Simulation summary

Calculations on cubic ZnS (-1.6% [110] uniaxial strain) with HSE06@PBE yield a computed smallest direct gap of 3.096 eV. In experiments on unstrained ZnS (zincblende, F-43m), the band gap is 3.8 eV (direct).

With r²SCAN, we obtain for WReO$_6$ (Pmma) (+3% [100] uniaxial strain, lateral dimensions fixed) a density of states within about 0.4 eV of the Fermi level of 0.138 states/eV per atom.

Calculations on Zn$_3$S$_2$Se (I$\bar{4}$m2) (-1.5% biaxial strain parallel to (001), zero out-of-plane strain) with r²SCAN yield a hole mass (harmonic mean over directions) of 0.372 m_e, an energy relative to the unstrained cell of 5.133 meV/atom and a mean in-plane stress, positive in tension of -2.588 GPa.

With AM05, we obtain for GaBP$_2$ (P$\bar{4}$m2) a bulk modulus of 115 GPa.

Calculations on cubic ZrN with GGA-PBEsol yield an elastic constant C44 of 125.9 GPa, a Poisson's ratio (Hill average) of 0.248, a longitudinal speed of sound in a polycrystal of 8.115 km/s, a transverse speed of sound in a polycrystal of 4.697 km/s and an elastic Debye temperature of 682.0 K. In the lab, it shows a C44 of 138 GPa (rock salt), a Poisson's ratio of 0.26 and a Debye temperature of 515 K (calorimetric).

Calculations on Sr$_2$SnPbO$_6$ (I4/m) with GGA-PBEsol (remark: doubtful) yield a hole mass (harmonic mean over directions) of 2.453 m_e.

Calculations on HfZrCrN$_3$ (P3m1) with RPBE yield a volume of 11 Å³/atom.

With GGA-PBE, we obtain for Sn$_2$Si$_3$C$_5$ (Cm) (+1.2% [010] uniaxial strain) a volume of 13 Å³/atom.